Crystal; Space group; Method; Cell volume per atom [A^3/atom]; experiment
Bi3 Ca2 Pb3; No. 47; r2SCAN meta-GGA; 30.4; -
Ba1 O6 Os1 Rb2; No. 148; r2SCAN meta-GGA; 17.6; -
Fe1 Ni4; No. 87; r2SCAN meta-GGA; 10.8; -
Hg2 Mg1 Se3; No. 44; r2SCAN meta-GGA; 28.4; -
LiGaGe-type LiBeSb; -; HSE06+D3; 15.6; volume = 16.78 Å³/atom (diffraction)
KDySe4; P4/nbm; r2SCAN+rVV10; 26.3; -
La2 Mn1 O6 Zn1; No. 148; r2SCAN meta-GGA; 11.8; -
barium zincate; No. 152; r2SCAN meta-GGA; 16.8; volume = 16.84 Å³/atom (diffraction)